ordered AlP$_{0.8}$As$_{0.2}$ (I$\bar{4}$m2), -1.2% uniaxial strain along [100]; DFT-PBEsol; calculated band gap: 1.25 eV
Y3LuO8 (Cm); DFT-r2SCAN; volume: 12.7 Å³/atom
Lu2Hf2O5Se2 (I4/mmm); MACE-MPA-0 (machine-learned potential); bulk modulus: 133 GPa
ordered Al$_{0.5}$Ga$_{0.5}$ (P$\bar{6}$m2), on the lattice of MgGa; DFT-HSE06; calculated band gap: 0.00 eV
Al4Se3S3 (Cm); DFT (LDA) (remark: doubtful); hole mass (harmonic mean over directions): 0.641 m_e
Zr$_{2}$AgAuZn$_{2}$ (P$\bar{6}$m2), at 7.5 GPa; r²SCAN+rVV10; calculated band gap: 0.00 eV
Zn3Ga2O6 (R3m); DFT-PBEsol; calculated band gap: 0.96 eV
ordered Sn$_{0.5}$Ge$_{0.5}$Se$_{2}$ (C2/m), +1.5% biaxial strain in the (100) plane, other dimensions held; HSE06+D3(BJ); calculated smallest direct gap: 1.004 eV
Sc$_{3}$SiO (Pm$\bar{3}$m); HSE12s; calculated band gap: 0.00 eV
pyrite-type silicon(IV) oxide, at 3 GPa; AM05; calculated smallest direct gap: 4.594 eV [measured: SiO2 (P42/mnm) at ambient pressure: optical gap = 8.75 eV (single crystal, 290 K, optical absorption threshold)]
Ta2V (I4/mmm); DFT (LDA); density of states within about 0.2 eV of the Fermi level: 1.450 states/eV per atom; mean Fermi velocity: 4.155 10⁵ m/s
RuAl2 (Fddd), at 8 GPa; PET-OMAD-S (machine-learned potential) (remark: without LO-TO splitting); highest zone-center phonon: 488 cm-1
Al2CS (I-42d); DFT (LDA); electron effective mass: 0.32 m_e
Cs4Au4Se2TeS (Imm2), on the lattice of Rb4Au4Se2TeS; DFT-r2SCAN (remark: without LO-TO splitting); highest zone-center phonon: 331 cm-1
Ti2Ag2C (R-3m); DFT-r2SCAN; volume: 14.8 Å³/atom
Ca$_{6}$ZrSe$_{8}$ (Fm$\bar{3}$m), at 1 GPa; DFT-r2SCAN; lowest optical phonon at the zone centre (negative if imaginary): 78.61 cm⁻¹; mean electronic relative permittivity: 5.419; long-wavelength refractive index (mean over directions): 2.328; birefringence (extraordinary less ordinary index): 0.000